Simulation summary

cubic BaTiO3 (Pm-3m) was studied in SCAN, where its V/N equals 12.8 Å^3/atom. Experimentally, it has a volume of 12.86 Å³/atom (diffraction).
Within GGA-PBE, BaPbRu2O6 (I-42m, #121) is found to have a V/N of 12.9 Å^3/atom.
Rb4HCl3 (Imma, #74) was studied in PET-OMat-S (machine-learned potential), where its V/N equals 35.8 Å^3/atom.
LuYAl2O6 (Fm-3m) was studied in GGA-PBEsol, where its V/N equals 9.8 Å^3/atom.
Hf6CoNi3Si6 (Cm, #8) (+1.5% biaxial strain in the (001) plane) was studied in GGA-PBEsol, where its V/N equals 15.1 Å^3/atom.
Mg2PbSnS4 (Cmmm, #65) was studied in PET-OMAD-S (machine-learned potential), where its V/N equals 21.5 Å^3/atom.
Within PET-OMAD-S (machine-learned potential), Ba2CaHf3O9 (Amm2, #38) (+1.2% uniaxial strain along [100]) is found to have a V/N of 14.2 Å^3/atom.
chalcopyrite zinc silicon diarsenide (-1% biaxial strain in the (100) plane) was studied in PBEsol+U, where its V/N equals 20.9 Å^3/atom.